formula & symmetry & case & method & remark & calculated VBM–CBM gap [eV] & lab value \\
\hline
TlTeS & P21/c & - & DFT-HSE06 & - & 0.58 & - \\
MgSnN2 (magnesium tin nitride) & Pna21 & - & evGW0 & - & 2.68 & MgSnN2 (alloy, Fm-3m): band gap = 2.3 eV \\
stannite copper cadmium germanium selenide & I-42m & - & DFT-HSE06 & - & 0.85 & band gap = 1.29 eV (300 K) \\
Sc11Ga20RuO48 & F222 & - & DFT-HSE06 & - & 2.70 & - \\
orthorhombic lanthanum yttriate & - & - & DFT-HSE06 & - & 6.34 & - \\
CuIn3Sb2Te2 & P-4m2 & - & DFT-HSE06 & - & 0.49 & - \\
Ba3AlSb3 & Cmce & - & DFT-HSE06 & - & 1.00 & - \\
Mg16SbS15 & Fmm2 & - & r2SCANh & - & 1.25 & - \\
Ba2Cu2S3 & C2/m & - & DFT-HSE06 & - & 1.76 & - \\
spinel zinc indate & Fd-3m & start: HSE06 & G₀W₀@HSE06 with spin-orbit coupling & - & 3.70 & - \\
MgIn2SnN4 & I-4 & - & DD-r2SCANH with spin-orbit coupling & - & 1.50 & - \\
Ca4PtO6 & R-3c & - & DFT-r2SCAN & - & 2.86 & - \\
AgMg2AlS4 & I-42m & - & DFT-HSE06 & - & 3.55 & - \\
LuVO4 (lutetium vanadate) & Cmcm & - & DD-RSH-CAM with spin-orbit coupling & - & 6.68 & LuVO4 (I41/amd): optical gap = 3.76 eV (at an unstated temperature, by optical absorption, on a single crystal) \\
Sc4Te5Se & C2/m & - & r2SCAN+rVV10 & - & 0.00 & - \\
CuHgTe2 & I-42d & - & DFT-HSE06 & - & 0.00 & - \\
SrGa2As2 & R-3m & - & DFT-HSE06 & - & 0.20 & - \\
KSb2Se4 & P-1 & - & DFT-HSE06 & - & 1.63 & - \\
Ca7SnGe16O40 & C2 & - & DD-r2SCANH with spin-orbit coupling & - & 4.45 & - \\
Er2Cu3Si & Pmm2 & - & DFT-r2SCAN & 4f levels left out & 0.00 & - \\
Ag16MgBe7Ge8S32 & I-4 & - & r2SCANh & - & 2.62 & - \\
inverse perovskite Sr3SbN & - & start: r²SCAN & GW (G₀W₀@r2SCAN) & - & 1.19 & band gap = 1.15 eV (powder, diffuse reflectance) \\
Na3Ca3AlP4 & P63mc & - & DFT-r2SCAN & - & 1.55 & - \\
MgZnSi2P4 & I-4 & - & DFT-HSE06 & - & 2.01 & - \\